{"compound": "TiGe7Si8S32", "space_group": "P-4, no. 81", "method": "r2SCANh", "bandgap calculated with spin–orbit coupling (SOC) [eV]": 2.80, "ρ_calc [g/cc]": 2.68, "energy relative to competing phases [meV atom⁻¹]": 33}
{"compound": "Sr23LaPaTe7O48", "space_group": "P-1, no. 2", "method": "r2SCANh", "ρ_calc [g/cc]": 5.60, "energy relative to competing phases [meV atom⁻¹]": 15}
{"compound": "NaBaScWO6", "space_group": "F-43m, no. 216", "method": "HSE06", "calculated smallest valence-to-conduction band separation at the same k-point [eV]": 3.80, "ρ_calc [g/cc]": 6.21, "energy relative to competing phases [meV atom⁻¹]": 33}
{"compound": "Pd2SiSb", "space_group": "P21/m", "system": "(001) surface, slab: large", "method": "RPBE", "DFT-RPBE adsorption energy E_ads of H [eV]": 0.44, "RPBE-calculated adsorption energy E_ads for CO [eV]": -0.29, "RPBE ΔΔE_ads (H − CO) [eV]": 0.73}
{"compound": "magnesium titanium oxide (Mg4Ti3O10)", "space_group": "C2/c, no. 15", "method": "HSE06", "calculated smallest valence-to-conduction band separation at the same k-point [eV]": 5.03, "ρ_calc [g/cc]": 3.58, "energy relative to competing phases [meV atom⁻¹]": 30}
{"compound": "BaIn2SiTeS5", "space_group": "P31", "method": "HSE06+D3", "calculated band gap [eV]": 2.62}
{"compound": "intermetallic FeNi2Pd3", "space_group": "Cmmm, no. 65", "method": "r2SCAN", "bulk modulus [GPa]": 190}
{"compound": "thorium magnesium phosphide (ThMg2P2)", "space_group": "P-3m1, no. 164", "method": "r2SCAN", "ρ_calc [g/cc]": 5.33, "energy relative to competing phases [meV atom⁻¹]": 122, "atomisation energy per atom [eV/atom]": 4.21, "N(E_F) [per eV per atom]": 0.40}
{"compound": "intermetallic Ru4Pt3", "space_group": "Pnma, no. 62", "system": "(100) slab", "method": "RPBE", "DFT-RPBE adsorption energy E_ads of F [eV]": 1.12}
{"compound": "manganese iron boride (MnFe2B)", "space_group": "Pnma, no. 62", "method": "r2SCAN", "bulk modulus [GPa]": 197}
{"compound": "lithium antimonate (LiSbO3)", "space_group": "Pnna, no. 52", "method": "r2SCAN+rVV10", "formation enthalpy [eV/atom]": -1.90}
{"compound": "B-vanadium pentoxide", "system": "element: O", "method": "r2SCAN+U", "O vacancy formation energy E_vac at the surface [eV]": 1.65}
{"compound": "lead bismuth telluride (PbBi2Te7)", "space_group": "P-3m1, no. 164", "method": "r2SCAN+rVV10", "formation enthalpy [eV/atom]": -0.20}
{"compound": "intermetallic LaCoAl", "space_group": "C2/m, no. 12", "system": "(001) slab, spin-unpolarized", "method": "PBEsol", "surface formation energy [J m-2]": 0.91}
{"compound": "intermetallic Li3Au28Zn18In7", "space_group": "R3, no. 146", "method": "r2SCAN", "cell volume per atom [Å³/atom]": 16.9}
{"compound": "CsSc6Fe2Os2Te2", "space_group": "P4/mmm, no. 123", "method": "r2SCAN", "remark": "the magnetic order is undecided", "net magnetization [μB per atom]": 0.00}
{"compound": "calcium scandium telluride (CaSc2Te4)", "space_group": "Pnma, no. 62", "method": "r2SCAN", "calculated band gap [eV]": 0.73}
{"compound": "wurtzite-stannite copper cadmium germanium sulfide", "space_group": "Pmn2_1, no. 31", "method": "r2SCAN", "cell volume per atom [Å³/atom]": 19.8, "observed": "volume = 19.85 Å³/atom (diffraction)"}
{"compound": "intermetallic ReOs3Ir3", "space_group": "Pbcm, no. 57", "system": "(101) slab", "method": "r2SCAN", "work function [eV]": 5.10}
{"compound": "scandium hafnium nitride (Sc4HfN3)", "space_group": "P6_3/mmc, no. 194", "method": "r2SCAN", "bulk modulus [GPa]": 139}
{"compound": "LiCaMg3N3", "space_group": "R3m", "system": "(10-17) surface", "method": "r2SCAN+rVV10", "surface formation energy [J m-2]": 1.34}
{"compound": "cadmium zinc tin nitride (CdZn2Sn3N6)", "space_group": "Pna2_1, no. 33", "system": "(100) slab", "method": "r2SCAN+rVV10", "surface formation energy [J m-2]": 1.74}
{"compound": "Na2MgSiO4", "space_group": "Pc, no. 7", "method": "HSE06", "net magnetization [μB per atom]": 0.00}
{"compound": "Ir2Nb9N8", "space_group": "R3m", "method": "r2SCAN", "cell volume per atom [Å³/atom]": 11.6}